Task: estimate the DFT-r2SCAN result for Sc2InN3 (space group #123).
Answer: Voigt–Reuss–Hill shear modulus 137.7 GPa, VRH-averaged elastic modulus E 336.7 GPa, elastic stiffness constant C11 411.6 GPa, elastic stiffness constant C12 78.29 GPa and elastic stiffness constant C13 126.5 GPa

Task: estimate the GFN1-xTB (tight binding) result for diamond cubic Si.
Answer: Voigt–Reuss–Hill shear modulus 46.79 GPa, VRH-averaged elastic modulus E 118.4 GPa, elastic stiffness constant C11 129.1 GPa, elastic stiffness constant C12 61.46 GPa, elastic stiffness constant C44 58.17 GPa and VRH Poisson's ratio 0.265
As measured, Si (Fd-3m) has a shear modulus of 65.97 GPa (298 K, quasi-isotropic), a Young's modulus of 160 GPa (298 K), a C11 of 165.7 GPa (single crystal, 293 K, ultrasonic), a C12 of 63.9 GPa (diamond cubic, single crystal, 300 K, picosecond acoustics phonon imaging), a C44 of 79.62 GPa (cubic, single crystal, 298 K) and a Poisson's ratio of 0.223 (isotropic aggregate from single-crystal elastic data).

Q: What does DFT (LDA) give for InAlO3 (space group R3m)?
A: The Voigt–Reuss–Hill shear modulus is 92.87 GPa, the VRH-averaged elastic modulus E is 242.2 GPa, the elastic stiffness constant C11 is 314.6 GPa, the elastic stiffness constant C12 is 161.4 GPa and the elastic stiffness constant C13 is 137.9 GPa.

Task: estimate the GFN1-xTB (tight binding) result for alpha-GaN.
Answer: Voigt–Reuss–Hill shear modulus 52.91 GPa, VRH-averaged elastic modulus E 134.4 GPa, elastic stiffness constant C11 175.5 GPa, elastic stiffness constant C12 64.39 GPa, elastic stiffness constant C13 49.34 GPa and elastic stiffness constant C33 201.1 GPa
In experiments on it, the shear modulus is 118 GPa, the Young's modulus is 290 GPa, the C11 is 390 GPa (wurtzite, single crystal, bulk), the C12 is 145 GPa (wurtzite), the C13 is 106 GPa (single crystal, 300 K) and the C33 is 398 GPa (single crystal, 300 K).

Task: estimate the MEAM (force field) result for Fe (space group #225).
Answer: Voigt–Reuss–Hill shear modulus 42.90 GPa, VRH-averaged elastic modulus E 118.8 GPa, elastic stiffness constant C11 193.4 GPa, elastic stiffness constant C12 162.0 GPa, elastic stiffness constant C44 81.80 GPa and VRH Poisson's ratio 0.385
As measured, Fe (Im-3m) has a Young's modulus of 210 GPa (99% Fe). As measured, Fe (α, Im-3m) has a shear modulus of 80 GPa (298 K) and a Poisson's ratio of 0.29 (298 K).

Q: What does DFT-PBEsol give for MgZnHf2O6 (space group R3)?
A: The Voigt–Reuss–Hill shear modulus is 61.60 GPa, the VRH-averaged elastic modulus E is 163.9 GPa, the elastic stiffness constant C11 is 296.1 GPa, the elastic stiffness constant C12 is 150.9 GPa and the elastic stiffness constant C13 is 90.87 GPa.

Task: estimate the DFT-PBEsol result for inverse perovskite Sr3SnO.
Answer: Voigt–Reuss–Hill shear modulus 39.30 GPa, VRH-averaged elastic modulus E 92.98 GPa, elastic stiffness constant C11 97.38 GPa, elastic stiffness constant C12 24.62 GPa and elastic stiffness constant C44 41.38 GPa

Task: estimate the DFT-PBEsol result for alpha-GeTe.
Answer: Voigt–Reuss–Hill shear modulus 33.96 GPa, VRH-averaged elastic modulus E 81.22 GPa, elastic stiffness constant C11 107.1 GPa, elastic stiffness constant C12 18.85 GPa and elastic stiffness constant C13 26.05 GPa
In the lab, GeTe (R3m) shows a shear modulus of 23.4 GPa (ultrasonic pulse-echo time of flight) and a Young's modulus of 50.9 GPa (resonant ultrasound spectroscopy at room temperature).